Calculated properties

Q: What does DFT-r2SCAN give for LaCd (#166)?
A: The density of states within about 0.4 eV of the Fermi level is 1.058 states/eV per atom.

Task: estimate the DFT-PBEsol result for Sc3BTl (#221).
Answer: Poisson's ratio (Hill average) 0.215, longitudinal speed of sound in a polycrystal 5.212 km/s, transverse speed of sound in a polycrystal 3.139 km/s and elastic Debye temperature 381.3 K

Task: estimate the GFN1-xTB (tight binding) result for fcc iridium (external pressure of 4 GPa).
Answer: volume 15.0 Å³/atom
In the lab, Ir (Fm-3m) at ambient pressure shows a volume of 14.15 Å³/atom (diffraction).

Task: estimate the DFT-PBEsol result for CdBeSSe (#156).
Answer: long-wavelength refractive index (mean over directions) 2.498